Compound	Space group	System	Theory	Remark	Atomic volume [Å^3/atom]	observed
NaCl-type yttrium antimonide	-	-	DFT (PBEsol)	-	28.6	volume 29.28 Å³/atom (diffraction)
InScTe₂	P3̄m1	-	DFT (PBEsol)	-	29.7	-
Mo₈W₂Nb	C2/m	-	HSE06 hybrid DFT	-	15.7	-
Ag₂TlCsBr₄	I222	-	PET-OMat-S (machine-learned potential)	-	39.6	-
α-Cr₂Zr	-	-	DFT-LDA	-	14.1	volume 15.65 Å³/atom (diffraction)
Sn₂Ag₃Ni₃	P4mm	-2.4% biaxial strain in the (001) plane	DFT (PBEsol)	-	15.1	-
4H-elemental silver	P6₃/mmc	-1% uniaxial strain along [11-20]	MACE-MPA-0 (machine-learned potential)	-	18.0	unstrained Ag (P63/mmc): volume 18.04 Å³/atom (diffraction)
Mn₂CaCs₂Te₄	C2/m	+2.4% biaxial strain in the (010) plane	DFT (PBEsol)	-	35.8	-
Ga4GeO4	Cmc21	-	DFT (PBEsol)	-	16.9	-
NbTiSrNaO₆	F4̄3m	-	BEEF-vdW	-	12.5	-
Al₂CoIr	P4/mmm	-	MACE-MPA-0 (machine-learned potential)	-	12.7	-
Mn₆BGe₂	P6̄2m	+1.5% uniaxial strain along [11-20]	DFT (PBEsol)	-	11.2	-
chalcopyrite zinc silicon phosphide	-	-1.6% biaxial strain in the (001) plane	PET-OMat-S+D3(BJ) (machine-learned potential)	-	18.3	-
BiLuBa₂O₆	C2/m	-	PBEsol+D3(BJ)	-	15.2	-
Rh₄ZrMg₂Ge	P4/mmm	-	SOGGA	-	14.7	-
VHfO₄	P4̄2₁m	-	PET-OMat-S (machine-learned potential)	-	11.5	-
Fe₆MoTi₅	Immm	-	DFT (PBEsol)	-	12.5	-
Zn₂Ca₂Sr₃Ba₅	I4mm	I4mm order with 29% unlike pairs	DFT (PBEsol)	-	44.3	-
PbGe₃Te₄	R3m	at 2 GPa	BEEF-vdW	-	30.5	-
Co2FeSi	Pm-3m	-	DFT (PBEsol)	-	10.6	-
Ti6Al2O	P-3m1	at 6 GPa	LAK	-	14.8	-
Sn₂AgNi₄Sb	I4/mmm	-	SOGGA11	-	18.5	-
La2Zn6SiGe	Amm2	-	HSE06 hybrid DFT	-	19.4	-
skutterudite Os₄LaAs₁₂	-	at 3 GPa	DFT (PBEsol)	-	18.0	-
Ga₄PtIrSr₂	Amm2	-	r2SCAN meta-GGA	-	21.6	-
HgAuY₄	P4/mmm	-	MACE-MPA-0 (machine-learned potential)	-	27.9	-
Mg₂BaSi₂O₇	C2/c	+1.5% biaxial strain in the (001) plane	HSE06 hybrid DFT	-	13.6	unstrained Mg2BaSi2O7 (C2/c): volume 13.19 Å³/atom (diffraction)
RuV₂	I4/mmm	-	DFT-LDA	-	12.7	-
ludlockite Fe₄PbAs₁₀O₂₂	-	-0.5% biaxial strain in the (001) plane	rVV10	not the ground state	15.1	unstrained Fe4PbAs10O22 (P-1): volume 15.02 Å³/atom (diffraction)
CdZnLa₄As₈	I4̄2m	+1% uniaxial strain along [100]	DFT (PBEsol)	-	23.9	-
Sc4Pt3In	R-3m	-	r2SCAN+rVV10	-	18.6	-
gamma-manganese monosulfide	P6₃mc	at 2 GPa	r2SCAN meta-GGA	not the ground state	21.9	MnS (F-43m) at ambient pressure: volume 21.95 Å³/atom (diffraction)